Computed values

1. Ti5Ge3 (P6_3/mcm), -3% uniaxial strain along [0001]: SevenNet-0 (machine-learned potential) atomic volume 16.1 Å³/atom; vs lab value: unstrained Ti5Ge3 (P63/mcm): volume = 16.06 Å³/atom (diffraction)
2. arsenopyrite FeAsS, -1.5% biaxial strain in the (100) plane: HSEsol (remark: doubtful) computed minimum direct band gap 1.703 eV; vs lab value: unstrained FeAsS (P21/c): band gap = 0.78 eV
3. Ge3Si (R3m), -2% biaxial strain in the (10-10) plane: DFT (PBE) energy difference ΔE with respect to the unstrained lattice 9.126 meV/atom, average in-plane stress (tensile positive) -3.290 GPa
4. SnSi5 (P3m1), +1% biaxial strain in the (0001) plane: DFT-LDA atomic volume 22.1 Å³/atom